Simulation summary

At the PBEsol level, LaPt4Zn (P-6m2) (remark: without LO-TO splitting) shows a highest zone-center phonon of 231 cm-1.
At the SevenNet-l3i5 (machine-learned potential) level, Y4ZrTiZn6 (C2/m) (remark: without LO-TO splitting) shows a highest zone-center phonon of 177 cm-1.
At the PET-OMat-S (machine-learned potential) level, In4GaPAs4 (Imm2) (-2.4% uniaxial strain along [010]) (remark: without LO-TO splitting) shows a highest zone-center phonon of 304 cm-1.
At the r2SCAN level, SnGe4C (P3m1) (remark: without LO-TO splitting) shows a highest zone-center phonon of 619 cm-1.
According to optPBE-vdW, Hg4ZnS5 (I-4m2) (remark: without LO-TO splitting) has a highest zone-center phonon of 262 cm-1.
According to PBEsol, TiNbSi (I4mm) (remark: without LO-TO splitting) has a highest zone-center phonon of 300 cm-1.
At the PBEsol level, B6PAs3Sb2 (P3m1) (remark: without LO-TO splitting) shows a highest zone-center phonon of 752 cm-1.
At the r2SCAN level, CaSb2TiO6 (R3) (remark: without LO-TO splitting) shows a highest zone-center phonon of 722 cm-1.
According to HSE06, Fe3Ga (Immm) (+2% uniaxial strain along [010]) (remark: without LO-TO splitting) has a highest zone-center phonon of 268 cm-1.
According to SevenNet-l3i5 (machine-learned potential), Cu3AsTe2Se2 (C2) (+2% uniaxial strain along [001]) (remark: without LO-TO splitting) has a highest zone-center phonon of 195 cm-1.
According to HSE06, HfTiLi (P4/nmm) (remark: without LO-TO splitting) has a highest zone-center phonon of 326 cm-1.
At the PBEsol level, AgAlS2 (R-3m) (remark: without LO-TO splitting) shows a highest zone-center phonon of 465 cm-1.
At the LDA level, BiAsSe (C2/m) (at 1 GPa) (remark: without LO-TO splitting) shows a highest zone-center phonon of 207 cm-1.
At the PBEsol level, Li2BaI4 (C2/m) (remark: without LO-TO splitting) shows a highest zone-center phonon of 308 cm-1.
According to PET-OMAD-S (machine-learned potential), Al5AsSb4 (I-4m2) (remark: without LO-TO splitting) has a highest zone-center phonon of 341 cm-1.
According to PET-MAD-S 1.6 (machine-learned potential), Hf4Pd (I4/mmm) (on the lattice of Ti4Pd) (remark: without LO-TO splitting) has a highest zone-center phonon of 213 cm-1.
According to MACE-MPA-0 (machine-learned potential), CsRbHOCl (P1) (+1.5% biaxial strain in the (001) plane) (remark: without LO-TO splitting) has a highest zone-center phonon of 3695 cm-1.
According to PET-MAD-S 1.6 (machine-learned potential), CsRbTe (P4/nmm) (remark: without LO-TO splitting) has a highest zone-center phonon of 92 cm-1.
According to r2SCAN, bixbyite Al2O3 (Ia-3) (remark: without LO-TO splitting) has a highest zone-center phonon of 824 cm-1. In experiments on Al2O3 (corundum, R-3c), the highest zone-centre phonon is 751 cm⁻¹ (ceramic, Raman backscattering).
According to HSE06, K2TlAsCl6 (R3) (+0.8% biaxial strain in the (11-20) plane) (remark: doubtful: the cells may differ in a second way, such as a distortion that only some of them made, so their differences needn't come from the stated change; without LO-TO splitting) has a highest zone-center phonon of 260 cm-1.
At the PET-OMAD-S (machine-learned potential) level, hcp Ru (P63/mmc) (+3% uniaxial strain along [11-20]) (remark: without LO-TO splitting) shows a highest zone-center phonon of 261 cm-1.
According to PET-MAD-S 1.6 (machine-learned potential), HfPtZnCu (I-4m2) (remark: without LO-TO splitting) has a highest zone-center phonon of 207 cm-1.
At the HSE06 level, A15 Mo3Ir (at 2.5 GPa) (remark: without LO-TO splitting) shows a highest zone-center phonon of 219 cm-1.
According to r2SCAN, Ga2SnTe4 (C2/m) (on the lattice of Ga2GeTe4) (remark: doubtful: this method may have relaxed the cell to another structure than the given one; without LO-TO splitting) has a highest zone-center phonon of 231 cm-1.
According to PET-OMat-S (machine-learned potential), Nb10CoRh (C2/m) (-3% biaxial strain in the (100) plane) (remark: without LO-TO splitting) has a highest zone-center phonon of 253 cm-1.
At the SevenNet-0 (machine-learned potential) level, In3SbSe2 (Immm) (at 0.5 GPa) (remark: without LO-TO splitting) shows a highest zone-center phonon of 123 cm-1.
According to SevenNet-0 (machine-learned potential), NbPdSi (P6_3/mmc) (remark: without LO-TO splitting) has a highest zone-center phonon of 307 cm-1.
According to MACE-MPA-0 (machine-learned potential), RbNa2AuO2 (Pnnm) (remark: without LO-TO splitting) has a highest zone-center phonon of 523 cm-1.
At the PBEsol level, Hg4Se3Te (Cm) (on the lattice of Cd4Se3Te) (remark: without LO-TO splitting) shows a highest zone-center phonon of 175 cm-1.
At the PET-OMat-S (machine-learned potential) level, Ta2W2Co (I4/mmm) (remark: not the ground state; without LO-TO splitting) shows a highest zone-center phonon of 202 cm-1.
According to PET-OMat-S (machine-learned potential), SrCdAg5 (I-4m2) (remark: without LO-TO splitting) has a highest zone-center phonon of 180 cm-1.
According to PET-OMAD-S (machine-learned potential), Pt3Pd5 (R-3m) (remark: without LO-TO splitting) has a highest zone-center phonon of 239 cm-1.